When HfGeSi2O8 (space group Pmmm) (+2.4% uniaxial strain along [100]) is calculated with DFT-PBE, the longest distance from Ge to its first shell of neighbours is 1.966 Å and the mean transverse strain is -0.813 %.
When trigonal WSSe (space group P-3m1) is calculated with DFT (LDA), the calculated band gap is 0.6 eV. Experiment gives WSSe (P3m1) an optical gap of 1.9 eV (film, 1 layer, 0 K, photoluminescence).
When tetragonal NiCoFe2 (space group P4/mmm) is calculated with PET-OMat-S (machine-learned potential), the energy of formation is 0.0 eV/atom.
We ran GW (G0W0@PBEsol) on tetragonal ordered Sc0.5In0.5N (space group P4/mmm) (-1.5% uniaxial strain along [100], other dimensions held) and found that its calculated band gap is 1.3 eV.
We ran DFT-PBEsol on GeSb2O6 (space group R3) (on the lattice of SnSb2O6) and found that its mean distance to the nearest neighbour is 2.015 Å and its mean distance from the Ge site to its 6 nearest neighbours is 1.980 Å.
When B20 FeSi (+1.6% uniaxial strain along [111], other dimensions held) is calculated with GW (G0W0@PBEsol) (remark: doubtful: the gap is so narrow that the bands may be crossed or inverted), the calculated smallest direct gap is 0.137 eV. In experiments on unstrained FeSi (P213), the smallest direct gap is 0.08 eV (single crystal, 4.2 K, infrared reflectivity and THz spectroscopy).
We ran SevenNet-l3i5 (machine-learned potential) on orthorhombic InBPSb (space group Pmm2) (remark: doubtful: the cell is unstable against strain in DFT) and found that its bulk modulus is 71 GPa.
We ran DFT-PBEsol on trigonal TiZrHfN3 (space group P3m1) (+1.6% uniaxial strain along [11-20]) and found that its lattice constant a is 3.142 Å, its lattice constant c is 7.599 Å, its density is 9.108 g/cm³, its mean distance to the nearest neighbour is 2.185 Å, its shortest distance from N to its first shell of neighbours is 2.134 Å and its longest distance from N to its first shell of neighbours is 2.294 Å.
When a two-dimensional crystal of ordered Zr0.5Ti0.5SnS4 is calculated with DFT-PBEsol, the electron affinity is 5.8 eV.
When hexagonal ordered W0.8Mo0.2N (space group P-6m2) (-0.5% uniaxial strain along [0001]) is calculated with DFT-r2SCAN, the lattice constant a is 2.863 Å, the lattice constant c is 14.39 Å, the density is 14.65 g/cm³, the mean distance to the nearest neighbour is 2.178 Å, the shortest distance from W to its first shell of neighbours is 2.149 Å and the longest distance from W to its first shell of neighbours is 2.199 Å.
When tetragonal WTeO6 (space group P4mm) is calculated with DFT-r2SCAN (remark: doubtful), the hole mass (harmonic mean over directions) is 1.431 m_e.
When Si7C3 (space group R3m) (+1.5% biaxial strain in the (0001) plane) is calculated with AM05, the density of states within about 0.2 eV of the Fermi level is 0.189 states/eV per atom.